First-principles data

1. Mg2TiSiO6 (R3): SevenNet-0+D3(BJ) (machine-learned potential) lowest q = 0 optical phonon frequency ν_opt (minus sign if imaginary) 207.9 cm⁻¹
2. Cd4SSe2Te (Pmm2), +2% uniaxial strain along [010]: WC theoretical direct band gap 0.356 eV
3. ScAlO3 (Cm), -2.4% uniaxial strain along [001]: PBEsol longest O bond length in the first coordination shell 2.143 Å, average strain perpendicular to the loading direction 0.605 %
4. monoclinic ZnMgSi2N4 (Pc, No. 7), +2.4% strain applied along the [010] axis: RPBE direction-averaged hole mass m_h (harmonic mean) 1.161 m₀
5. cubic cobalt monosilicide (F-43m, No. 216): MACE-MPA-0 (machine-learned potential) total energy with respect to the P213 structure 984.8 meV per atom
6. CuPt-ordered In2PAs: GFN1-xTB (tight binding) Voigt–Reuss–Hill shear modulus 19.53 GPa, Hill-averaged Young's modulus 52.87 GPa, elastic stiffness coefficient c11 90.47 GPa, elastic stiffness coefficient c12 47.48 GPa, elastic stiffness coefficient c13 42.39 GPa, elastic stiffness coefficient c33 95.67 GPa
7. B1 sodium fluoride: GW (G0W0@PBE) theoretical direct band gap 10.64 eV [measured: band gap 11.5 eV (approximate value)]
8. monoclinic Al2Ga3P5 (Cm, No. 8), -3% strain applied along the [100] axis: LDA longest P bond length in the first coordination shell 2.345 Å, average strain perpendicular to the loading direction 0.672 %
9. orthorhombic TaWNb2O8 (Pmmm, No. 47): PET-OMat-S (machine-learned potential) (remark: doubtful: it relaxed to a cell whose proportions differ from the given one's by over 8%; without LO-TO splitting) highest-frequency Γ mode without LO–TO splitting 702 cm⁻¹
10. tetragonal Pb2LuAsSe6 (P4/mmm, No. 123): PBE mean density of states in a window of roughly ±0.2 eV centred on E_F 0.698 states/eV per atom
11. cubic cesium lead tribromide, +2% biaxial strain in (111), no Poisson relaxation: WC theoretical direct band gap 1.767 eV
12. rhombohedral BiSbTe3 (R3m, No. 160): MACE-MPA-0+D3(BJ) (machine-learned potential) (remark: without LO-TO splitting) highest-frequency Γ mode without LO–TO splitting 170 cm⁻¹ [measured: BiSbTe3 (alloy, R-3m): highest zone-centre phonon 155.5 cm⁻¹ (Raman)]